Task: estimate the DFT (r2SCAN) result for Ta3WRe2C [Fd-3m, no. 227].
Answer: volume 15.1 Å³/atom

Task: estimate the r²SCAN+rVV10 result for molybdenum trisulphide [Ama2, no. 40].
Answer: volume 27.9 Å³/atom

Task: estimate the r²SCAN+rVV10 result for MgTlBi [P4/nmm, no. 129].
Answer: volume 30.4 Å³/atom

Task: estimate the DFT (r2SCAN) result for Re3Al2B [P4132, no. 213].
Answer: volume 13.1 Å³/atom

Task: estimate the DFT (r2SCAN) result for Ta2W3Si10 [C2/m].
Answer: volume 13.8 Å³/atom

Task: estimate the r²SCAN+D4 result for Zr2CCl2 [P-3m1].
Answer: volume 18.6 Å³/atom

Task: estimate the r²SCAN+D4 result for Te3SeO8 [P-1].
Answer: volume 14.7 Å³/atom
In the lab, it shows a volume of 14.64 Å³/atom (diffraction).

Task: estimate the r²SCAN+rVV10 result for AlSn2Ge2 [I-4, no. 82].
Answer: volume 27.7 Å³/atom

Task: estimate the r²SCAN+rVV10 result for Sc2OsC2 [Pnma, no. 62].
Answer: volume 13.5 Å³/atom

Task: estimate the r²SCAN+D4 result for BiScAlTe3 [R-3m, no. 166].
Answer: volume 33.1 Å³/atom

Q: What does r²SCAN+rVV10 give for BiSbS3 [R3m, no. 160]?
A: The volume is 25.3 Å³/atom.

Task: estimate the DFT (r2SCAN) result for Lu3YC3 [R3c, no. 161].
Answer: volume 16.1 Å³/atom

Task: estimate the DFT (r2SCAN) result for Ag4CdP12 [Pbcn, no. 60].
Answer: volume 19.5 Å³/atom

Q: What does DFT (r2SCAN) give for silicon dioxide [Ibam, no. 72]?
A: The volume is 13.7 Å³/atom.
In the lab, SiO2 (P3221) shows a volume of 12.54 Å³/atom (diffraction).

Q: What does r²SCAN+rVV10 give for Na2PdH6 [Fm-3m, no. 225]?
A: The volume is 10.4 Å³/atom.

Q: What does r²SCAN+rVV10 give for GaAlN2 [I-42d]?
A: The volume is 10.8 Å³/atom.

Q: What does DFT (r2SCAN) give for SnTaO3N [Amm2, no. 38]?
A: The volume is 12.0 Å³/atom.

Q: What does DFT (PBEsol) give for Nb5CoAl2 [I4/mcm, no. 140]?
A: The volume is 16.3 Å³/atom.

Q: What does rev-vdW-DF2 give for MgBeNH [R-3m, no. 166]?
A: The volume is 8.8 Å³/atom.

Q: What does DFT (r2SCAN) give for SrPbHg6Ti8O24 [R3]?
A: The volume is 12.7 Å³/atom.

Task: estimate the r²SCAN+rVV10 result for Na2InAlTe4 [Pc].
Answer: volume 35.5 Å³/atom

Q: What does DFT (r2SCAN) give for Sr4Zn4Sn18Ge [I-43m, no. 217]?
A: The volume is 30.1 Å³/atom.

Task: estimate the r²SCAN+rVV10 result for Sc2Ti5Ge2N10 [P-3m1, no. 164].
Answer: volume 10.4 Å³/atom

Q: What does DFT (r2SCAN) give for SrGe3Si4 [R-3m, no. 166]?
A: The volume is 22.5 Å³/atom.

Task: estimate the r²SCAN+rVV10 result for CdBi2 [Pa-3, no. 205].
Answer: volume 30.9 Å³/atom

Task: estimate the r²SCAN+rVV10 result for BiTe2 [C2/m, no. 12].
Answer: volume 33.2 Å³/atom

Task: estimate the r²SCAN+D4 result for WMoS4 [Pmma, no. 51].
Answer: volume 18.2 Å³/atom

Task: estimate the r²SCAN+U result for ZnMo2F8 [P-1].
Answer: volume 14.3 Å³/atom

Q: What does DFT (r2SCAN) give for LaMo2Si2C [P4/mmm, no. 123]?
A: The volume is 16.4 Å³/atom.

Q: What does r²SCAN+rVV10 give for In4Bi3Sb [Fm-3m, no. 225]?
A: The volume is 34.4 Å³/atom.

Q: What does r²SCAN+D4 give for herzenbergite (tin(II) sulfide)?
A: The volume is 26.2 Å³/atom.
Experiment gives it a volume of 24.19 Å³/atom (diffraction).

Task: estimate the DFT (r2SCAN) result for CsMg6Al5Te14 [P1, no. 1].
Answer: volume 34.4 Å³/atom